Simulation summary

Formula  Space group  System  Theory  Remark  Result  measured
Na2CuAsS4  I-42m  at the lattice parameters of Na2CuSbS4  r²SCAN  -  lowest zone-center optical phonon frequency (negative if imaginary) 73.62 cm-1  -
GaIn2B2N5  Cm  -  MACE-MPA-0 (machine-learned potential)  -  E_f -0.21 eV atom⁻¹  -
Mg2GeO4 (magnesium orthogermanate)  Imma  -  r²SCAN  doubtful  orientationally averaged effective hole mass (harmonic average) 2.453 m₀  -
Tl2WCl6  Fm-3m  -  PBEsol  without LO-TO splitting  highest Γ-point phonon frequency 353 cm-1  -
Sr4ZnO5  I4/mmm  -  r²SCAN  -  electron band mass 0.44 m₀  -
BaS3  P-421m  +1.5% biaxial strain in the (001) plane  r²SCAN  -  mean atomic volume 25.6 Å3/atom  unstrained BaS3 (P21212): volume 24.16 Å³/atom (diffraction)
Cd2SnS2Se  P3m1  -  PBEsol  -  arithmetic mean of the Voigt and Reuss shear moduli 28.80 GPa; aggregate Young's modulus Y (VRH) 76.26 GPa; stiffness matrix element C11 109.5 GPa; stiffness matrix element C12 53.96 GPa; stiffness matrix element C13 55.17 GPa; stiffness matrix element C33 103.1 GPa  -
In3O2  R-3m  -  r²SCAN  without LO-TO splitting  highest Γ-point phonon frequency 367 cm-1  -
Cs3AuO (caesium auride oxide)  Pm-3m  -  r²SCAN  -  E_f -0.78 eV atom⁻¹  -
ScTaO4 (scandium orthotantalate)  I-4m2  -  PBEsol  doubtful  electron band mass 0.48 m₀  -
MgCd2Zn2O5  R3m  (10-10) biaxial strain, ε = +2%  PBEsol  -  mean atomic volume 13.6 Å3/atom  -
La5YAu4Ga2  I4mm  -  PBEsol  -  arithmetic mean of the Voigt and Reuss shear moduli 20.70 GPa; aggregate Young's modulus Y (VRH) 56.57 GPa; stiffness matrix element C11 107.3 GPa; stiffness matrix element C12 45.42 GPa; stiffness matrix element C13 60.12 GPa; stiffness matrix element C33 89.26 GPa  -
InAl3AsSb3  Cm  +2% biaxial strain in the (001) plane  SevenNet-0 (machine-learned potential)  -  mean atomic volume 30.2 Å3/atom  -
CsCd4P3  P4/mmm  -  r²SCAN  without LO-TO splitting  highest Γ-point phonon frequency 265 cm-1  -
MgGaAlS3Te  P1  -  PBEsol  -  low-frequency dielectric constant 9.0  -
AgAu2In  P4/mmm  -  PBEsol  -  stiffness matrix element C13 127.1 GPa; stiffness matrix element C33 142.4 GPa; stiffness matrix element C44 48.08 GPa; Voigt-Reuss-Hill Poisson ratio ν_VRH 0.427; longitudinal acoustic velocity (polycrystalline average) 3.253 km s⁻¹; shear sound speed (polycrystalline) 1.161 km s⁻¹  -